CsPbBr3 (space group I4/mcm) | DFT (PBEsol) | calculated Eg (direct) 1.643 eV
Cs2SrMgBi2 (space group P-4m2) | HSE06 hybrid DFT | calculated Eg (direct) 1.148 eV | G_VRH 8.65 GPa | VRH Young's modulus 21.96 GPa | C11 31.85 GPa | C12 9.92 GPa | C13 9.58 GPa
BaNb2O6 (space group C2/m), -0.8% uniaxial strain along [001] | GW (G0W0 from r²SCAN) | calculated Eg (direct) 5.617 eV [measured: unstrained BaNb2O6 (C2221): band gap = 3.77 eV (powder, diffuse reflectance)]
HfZrSe2Te2 (space group Cm), +3% biaxial strain in the (100) plane | HSE06+D3(BJ) | calculated Eg (direct) 0.386 eV | total energy per atom referenced to zero strain 14.90 meV atom⁻¹ | average in-plane normal stress (+ tensile, − compressive) 3.143 GPa
AlVO4 (space group F-43m), at 4.5 GPa | LDA+U | calculated Eg (direct) 3.839 eV
SrGa2O4 (space group P2_1) | HSE06 hybrid DFT | calculated Eg (direct) 4.811 eV | mh* (harmonic average over directions) 1.574 m0 | G_VRH 38.98 GPa | VRH Young's modulus 98.22 GPa | Hill-averaged Poisson ratio 0.260 | polycrystalline longitudinal sound velocity 5.048 km s⁻¹
In2GaAlAs4 (space group P-4m2) | DFT (PBEsol) | calculated Eg (direct) 0.235 eV
tetragonal BaO2 (space group I4/mmm), +0.75% uniaxial strain along [001] | HSE06 hybrid DFT | calculated Eg (direct) 3.776 eV
Al5As3Sb2 (space group Imm2) | r²SCAN0 | calculated Eg (direct) 2.245 eV
MgBeSi2P4 (space group I-4) | HSE06 hybrid DFT | calculated Eg (direct) 1.995 eV | mh* (harmonic average over directions) 0.365 m0
K2Pb2S3 (space group C2/m) | LC-ωPBE | calculated Eg (direct) 6.155 eV | G_VRH 9.65 GPa | VRH Young's modulus 24.35 GPa | Hill-averaged Poisson ratio 0.261 | polycrystalline longitudinal sound velocity 2.630 km s⁻¹ | vt (polycrystal) 1.495 km s⁻¹
Ag2HgSnSTe3 (space group Cm), at 2 GPa | HSE06 hybrid DFT | calculated Eg (direct) 0.637 eV
CdTiSeO6 (space group P312) | HSE06 hybrid DFT | calculated Eg (direct) 3.825 eV
RbNaZn2Sb2 (space group P-3m1) | r²SCANh | calculated Eg (direct) 1.556 eV
CaN6 (space group Fddd), on the lattice of SrN6 | B3LYP+SOC | calculated Eg (direct) 4.917 eV
KNa2PO3S (space group Cm), -0.5% biaxial strain in the (001) plane | MGGAC | calculated Eg (direct) 5.606 eV